Computed values

crystal, symmetry, system, theory, remark, result, observed
orthorhombic GdLaRu4Si4, Cmmm, +0.5% biaxial strain in the (010) plane, PBEsol, -, mean density of states in a window of roughly ±0.2 eV centred on EF 0.521 states/eV per atom; spin polarization around the Fermi energy -4.18 %; largest on-site spin moment 6.807 μB; total energy per atom referenced to zero strain 0.747 meV atom⁻¹; avg. in-plane stress (+ = tension) 1.554 GPa, -
tetragonal Sr2CeWS6, P4/mmm, -, SevenNet-0 (machine-learned potential), -, formation energy from the elements -1.24 eV/atom, -
monoclinic Cd5HgS6, Cm, -, PBE+D3, -, electron band mass 0.10 m_e, -
orthorhombic W2Ta3, Fmmm, -1% uniaxial strain along [100], PBEsol, -, cell volume per atom 16.7 Å³ per atom, -
hexagonal CsMgI3, P63/mmc, on the lattice of CsMnI3, PBEsol, -, harmonic average of the effective mass of holes over crystal directions 0.720 m_e, -
rhombohedral TiSiC2, R3m, -, WC, doubtful, electron band mass 0.76 m_e, -
Cd6SSe2Te3, Cm, -2.25% biaxial strain in the (001) plane, PBE, -, largest S–ligand distance in the first coordination shell 2.628 Å; strain perpendicular to the (001) plane 2.557 %, -
hexagonal TaP, P-6m2, at 2.5 GPa, LDA, -, calculated bandgap energy 0.00 eV, "TaP (I41md) at ambient pressure: band gap = 0 eV (metallic, no gap)"